First-principles data

Compound	Symmetry	System	Theory	Remark	Result	measured
PtNi6	C2/m	(100) surface, 15.0 Å film	DFT-PBE	doubtful: it includes the strain energy of another functional's geometry	surface energy σ 2.76 J/m^2	-
FeNiB2	#38	(010) face, 4.3 Å film	DFT-PBEsol	-	average nearest-neighbor distance ⟨d_NN⟩ 1.925 Å; slab thickness between the outermost nuclei 2.856 Å; shortest interatomic distance 1.762 Å	-
Si3As3N	#176	(0001) face, 5.7 Å film	DFT-r2SCAN	-	calculated band gap E_g 1.21 eV	-
WMo2S3Se3	#8	2D form, 1 layer	PET-OMat-S (machine-learned potential)	doubtful: it includes the strain energy of another functional's geometry	formation energy -0.76 eV per atom	-
TiGa3N4	#221	neutral Ti vacancy defect (Vac_Ti), 32-atom cell, from the pure elements	SevenNet-l3i5 (machine-learned potential)	-	formation enthalpy 2.64 eV	-
ordered W0.5Mo0.5Al5	#149	neutral Al vacancy defect (Vac_Al) (site 5 of 5), 36-atom cell	DFT-PBE	-	average nearest-neighbor outward relaxation at the defect site -0.022 Å; maximum change in position of a host atom 0.139 Å	-
NaAlSi	Cmme	neutral Na vacancy, under -1% of biaxial strain in the (110) plane, 24-atom cell, from the pure elements	revTPSS	doubtful: it includes the strain energy of another functional's geometry	formation enthalpy 1.14 eV	-
rutile GeO2	-	-	mBJ	-	calculated width of the largest electronic gap close to E_F 3.643 eV; calculated energy gap between occupied and unoccupied states 3.643 eV	band gap 4.68 eV (rutile)
ordered Hf0.75Ti0.25N	#221	neutral Hf vacancy defect (Vac_Hf), 32-atom cell, from the pure elements	DFT-r2SCAN	doubtful	formation enthalpy 2.40 eV	-
Sr2Bi	#139	(100) face, 7.5 Å film	PET-OMat-S (machine-learned potential)	-	surface energy σ 0.41 J/m^2	-
MgZn2O3	#156	neutral Mg vacancy defect (Vac_Mg) (site 2 of 2), 36-atom cell	optB86b-vdW	doubtful: the moment doesn't fit the electron count, so bands are partly filled on this k-mesh	total spin magnetic moment of the cell 1.753 Bohr magnetons; largest atomic spin magnetic moment 0.280 Bohr magnetons	-
In2GeSiO7	#8	neutral O vacancy defect (Vac_O) (site 5 of 5), 33-atom cell	DFT-PBE	-	calculated width of the largest electronic gap close to E_F 2.188 eV; calculated energy gap between occupied and unoccupied states 2.188 eV	-
ordered Ge0.25Si0.75	#38	neutral native Si interstitial (Si_i), under +0.75% of biaxial strain in the (11-20) plane, 32-atom cell, Ge-rich	DFT-PBE	doubtful: it includes the strain energy of another functional's geometry	formation enthalpy 2.91 eV	-
Zr2Co2In	#127	-	revPBE	-	density of states N(E) averaged over approximately E_F ± 0.4 eV 0.984 states/eV per atom	-
RbKNb2O6	#123	-	r²SCAN+rVV10	-	V/N 12.9 Å3/atom	-
wurtzite AlN	#186	Cd substitutional on Al (Cd_Al), 1 in 18	DFT-r2SCAN	doubtful	substitution energy 6.53 eV	-
Cd3HgSTe3	#6	-	DFT-PBEsol	-	calculated energy gap between occupied and unoccupied states 0.000 eV	-
α-Li3N	-	(10-10) face, 12.5 Å film	DFT-PBE	doubtful: it includes the strain energy of another functional's geometry	surface energy σ 0.47 J/m^2	-
PtIrGeSi	#31	(100) face, 3.6 Å film	DFT-PBEsol	-	density of states N(E) averaged over approximately E_F ± 0.2 eV 0.452 states/eV per atom	-
wurtzite ZnTe	P63mc	Bi substituting for Te, 1 in 18	DFT (LDA)	doubtful	total spin magnetic moment of the cell 0.383 Bohr magnetons; largest atomic spin magnetic moment 0.106 Bohr magnetons	-
Ga2Al2P3Sb	R3m	-	DFT (LDA)	-	a-axis length 3.949 Å; cell parameter along the c axis 38.83 Å	-
HfGeO4	#15	neutral Ge vacancy defect (Vac_Ge), 24-atom cell, from the pure elements	DFT-r2SCAN	-	formation enthalpy 11.01 eV	-
ordered W0.5Mo0.5S2	#51	2D form, 1 layer	PBE0@PBE	-	calculated band gap E_g 3.00 eV	W0.5Mo0.5S2 (alloy, P63/mmc): optical gap 1.87 eV (1 layer, reflectance contrast at room temperature)
TiNbCu2	P4mm	-	DFT-PBEsol	-	V/N 14.2 Å3/atom	-
Bi2Sb2S3Te3	Cm	-	PET-OMat-S+D3(BJ) (machine-learned potential)	-	V/N 28.7 Å3/atom	-
karrooite (MgTi2O5)	#63	(001) face, 15.0 Å film	DFT-PBEsol	-	surface energy σ 1.29 J/m^2	-
BaPbZr2O6	#38	neutral O vacancy defect (Vac_O) (3-fold site), 30-atom cell, from the pure elements	DFT (LDA)	doubtful: it includes the strain energy of another functional's geometry	formation enthalpy 5.52 eV	-
ordered In0.75Ga0.25Te	#121	(100) face, 4.1 Å film	DFT-PBE	-	electron affinity χ 4.28 eV	-
Ca2MgCdF8	#25	-	DFT-HSE06	-	calculated band gap E_g 6.88 eV	-
TiNbC2	P4/mmm	(110) surface, 11.0 Å film	PET-OMAD-S (machine-learned potential)	-	surface energy σ 1.69 J/m^2	-
Si2CGe	#115	-	DFT-PBE	-	a-axis length 3.457 Å; cell parameter along the c axis 5.153 Å	-
Ge-I	-	-	DFT-PBE	-	V/N 24.2 Å3/atom	volume 22.64 Å³/atom (298 K, diffraction)